First-principles data

According to SevenNet-l3i5 (machine-learned potential), Sn7Si5 (space group #156) (remark: without LO-TO splitting) has a highest Γ-point phonon frequency of 394 1/cm. According to LDA, Ti2NiCu (space group #11) (remark: without LO-TO splitting) has a highest Γ-point phonon frequency of 325 1/cm. According to MACE-MPA-0 (machine-learned potential), ordered Cd0.25Zn0.75Se0.25Te0.75 (space group #156) (at 3 GPa) (remark: without LO-TO splitting) has a highest Γ-point phonon frequency of 197 1/cm. At the SevenNet-0 (machine-learned potential) level, nickeline (nickel arsenide) (-2.4% biaxial strain in the (0001) plane, other dimensions held) (remark: without LO-TO splitting) shows a highest Γ-point phonon frequency of 210 1/cm. At the GGA-PBE level, FeTeSe (space group #31) (+1.5% uniaxial strain along [010]) (remark: without LO-TO splitting) shows a highest Γ-point phonon frequency of 274 1/cm. At the PET-OMAD-S+D3(BJ) (machine-learned potential) level, InGaAl2N4 (space group P-42m) (remark: without LO-TO splitting) shows a highest Γ-point phonon frequency of 684 1/cm. According to MACE-MPA-0 (machine-learned potential), Si3GeSn2 (space group #44) (remark: without LO-TO splitting) has a highest Γ-point phonon frequency of 313 1/cm. According to MACE-MPA-0 (machine-learned potential), ScMnCo (space group #38) (remark: without LO-TO splitting) has a highest Γ-point phonon frequency of 285 1/cm. In experiments on unstrained ZrS3 (P21/m), the highest zone-centre phonon is 530 cm⁻¹ (298 K, Ag mode, Raman). According to r2SCAN+D3(BJ), zirconium trisulfide (ZrS3) (space group #11) (+2% biaxial strain in the (001) plane) (remark: without LO-TO splitting) has a highest Γ-point phonon frequency of 543 1/cm. At the SevenNet-0 (machine-learned potential) level, TiSiO4 (space group I-4) (remark: without LO-TO splitting) shows a highest Γ-point phonon frequency of 1060 1/cm. According to LAK, ordered CsI0.5Br0.5 (space group #225) (+1.6% biaxial strain in the (001) plane) (remark: without LO-TO splitting) has a highest Γ-point phonon frequency of 73 1/cm. As measured, Si0.5Ge0.5 (diamond-type random alloy, Fd-3m) has a highest zone-centre phonon of 490 cm⁻¹ (film, 300 K, Raman scattering). According to Tersoff (force field), ordered Si0.5Ge0.5 (space group #8) (remark: without LO-TO splitting) has a highest Γ-point phonon frequency of 511 1/cm. According to Tersoff (force field), ordered Si0.25Ge0.75 (space group #187) (+1% uniaxial strain along [1-100]) (remark: without LO-TO splitting) has a highest Γ-point phonon frequency of 497 1/cm. At the GGA-PBEsol level, Al3AsSb2 (space group #156) (-3% biaxial strain in the (10-10) plane, other dimensions held) (remark: without LO-TO splitting) shows a highest Γ-point phonon frequency of 380 1/cm. According to PET-OMAD-S (machine-learned potential), TaVN2 (space group #44) (remark: without LO-TO splitting) has a highest Γ-point phonon frequency of 646 1/cm. According to GGA-PBE, PtNiCu2Al4 (space group #47) (remark: without LO-TO splitting) has a highest Γ-point phonon frequency of 386 1/cm. According to LDA, ordered Mg0.5Cd0.5Te (space group #123) (-1% uniaxial strain along [001]) (remark: without LO-TO splitting) has a highest Γ-point phonon frequency of 180 1/cm. At the GGA-PBEsol level, ordered In0.5Ga0.5N (space group #156) (+1% biaxial strain in the (10-10) plane) (remark: without LO-TO splitting) shows a highest Γ-point phonon frequency of 633 1/cm. When unstrained AlP (zincblende, F-43m) is measured, the zone-centre TO phonon is 439.4 cm⁻¹ (single crystal). At the GGA-PBEsol level, zinc-blende aluminum phosphide (space group #216) (+3% uniaxial strain along [001], other dimensions held) (remark: without LO-TO splitting) shows a highest Γ-point phonon frequency of 422 1/cm. According to MACE-MPA-0 (machine-learned potential), Ce2MnN2Cl2 (space group #139) (remark: without LO-TO splitting) has a highest Γ-point phonon frequency of 639 1/cm. According to MACE-MPA-0+D3(BJ) (machine-learned potential), InGaNAs (space group Cm) (remark: without LO-TO splitting) has a highest Γ-point phonon frequency of 517 1/cm. At the PET-OMAD-S (machine-learned potential) level, BaAl2ZrO6 (space group #155) (remark: without LO-TO splitting) shows a highest Γ-point phonon frequency of 744 1/cm. According to MACE-MPA-0 (machine-learned potential), Cu4As2Se (space group #187) (remark: without LO-TO splitting) has a highest Γ-point phonon frequency of 290 1/cm. At the GGA-PBEsol level, K2HF (space group #123) (+1% biaxial strain in the (110) plane) (remark: without LO-TO splitting) shows a highest Γ-point phonon frequency of 628 1/cm. According to PBE+D3(BJ), ordered AlP0.5As0.5 (space group #156) (remark: without LO-TO splitting) has a highest Γ-point phonon frequency of 422 1/cm. According to PET-OMat-S (machine-learned potential), cubic SrSnO3 (space group Pm-3m) (remark: without LO-TO splitting) has a highest Γ-point phonon frequency of 654 1/cm. According to PET-OMAD-S (machine-learned potential), L12 Ni3Ge (at 4 GPa) (remark: without LO-TO splitting) has a highest Γ-point phonon frequency of 304 1/cm. At the MACE-MPA-0 (machine-learned potential) level, In3NPAs (space group #8) (remark: without LO-TO splitting) shows a highest Γ-point phonon frequency of 441 1/cm. According to SevenNet-0+D3(BJ) (machine-learned potential), lithium indium oxide (LiInO2) (space group #129) (remark: without LO-TO splitting) has a highest Γ-point phonon frequency of 692 1/cm. At the PET-OMat-S (machine-learned potential) level, MoSiC2 (space group #115) (remark: without LO-TO splitting) shows a highest Γ-point phonon frequency of 685 1/cm. At the MACE-MPA-0 (machine-learned potential) level, ThAu2 (space group #191) (remark: without LO-TO splitting) shows a highest Γ-point phonon frequency of 131 1/cm. According to MACE-MPA-0 (machine-learned potential), La2MoN2O2 (space group #187) (remark: without LO-TO splitting) has a highest Γ-point phonon frequency of 490 1/cm.